crystal  symmetry  system  measured  functional  result
Li<sub>2</sub>RuZnC<sub>6</sub>N<sub>6</sub>  Fm-3m  -  -  PBEsol  computed direct band gap 3.220 eV
cadmium sulfide CdS  R3m  -  CdS (wurtzite, P63mc): band gap = 2.53 eV (300 K)  HSE06  computed band-gap energy 2.18 eV
Al<sub>3</sub>P<sub>2</sub>As  I-4m2  biaxial ε<sub>∥</sub> = +3%, (001) plane  -  HLE16  computed band-gap energy 2.47 eV
YTaO4  Cmc21  -  YTaO4 (P2/c): volume = 12.22 Å³/atom (diffraction)  PBEsol  average volume per atom 13.0 Å³ per atom
Mg<sub>2</sub>PbGeBi<sub>4</sub>  I-4  -  -  BLYP  formation energy -0.06 eV atom⁻¹
BaO<sub>4</sub>IBr  Aea2  -  -  AM05  hole eff. mass (directional harmonic avg.) 1.492 m0
calcium tin oxide CaSn<sub>2</sub>O<sub>5</sub>  Cmcm  -  -  HSE06+BSE  real part of the complex refractive index at 589 nm with excitonic effects 1.974
Sr<sub>2</sub>Ca<sub>2</sub>Zn<sub>2</sub>Bi<sub>3</sub>As  Cm  -  -  HISS  computed band-gap energy 0.87 eV
Ge<sub>2</sub>BiSbTe<sub>5</sub>  Cm  -  -  r2SCAN  volumetric mass density 6.285 g/cc; nearest-neighbor distance averaged over all atoms 2.815 Å; lattice parameter a 13.71 Å; lattice parameter b 6.132 Å; unit cell dimension c 9.690 Å; lattice angle β of the conventional cell 133.8 °
Ta-Ir-Rh-Zn compound TaIrRhZn  I-4m2  -  -  HSE06  elastic constant C<sub>13</sub> 219.1 GPa; elastic constant C<sub>33</sub> 372.4 GPa; elastic constant C<sub>44</sub> 137.5 GPa; ν<sub>H</sub> 0.314; longitudinal acoustic velocity (polycrystalline average) 5.132 km s⁻¹; polycrystalline transverse sound velocity 2.673 km s⁻¹
Ce2Rh  R-3m  -  -  r2SCAN  near-Fermi-level density of states (DOS, window half-width ≈ 0.2 eV) 2.545 states/eV per atom; mean magnitude of the group velocity on the Fermi surface 1.479 10⁵ m/s
Al<sub>3</sub>As<sub>2</sub>Sb  I-4m2  -  -  PBEsol  average volume per atom 24.9 Å³ per atom
magnesium cadmium oxide Mg<sub>5</sub>CdO<sub>6</sub>  P2/m  keeping the Mg<sub>5</sub>ZnO<sub>6</sub> lattice  -  M06  computed band-gap energy 5.87 eV
silver copper aluminum oxide AgCuAl<sub>2</sub>O<sub>4</sub>  P-6m2  -  -  MACE-MPA-0 (machine-learned potential)  arithmetic mean of the Voigt and Reuss shear moduli 72.21 GPa; polycrystalline Young's modulus (Hill) 188.9 GPa; elastic constant C<sub>11</sub> 279.0 GPa; elastic constant C<sub>12</sub> 88.00 GPa; elastic constant C<sub>13</sub> 77.48 GPa; elastic constant C<sub>33</sub> 463.5 GPa
Sc-Nb-Mo-Ga compound ScNbMoGa  Cmm2  -  -  MS-PBEl  average volume per atom 17.7 Å³ per atom
PbGe  Pmm2  -  -  HSE06  computed band-gap energy 0.00 eV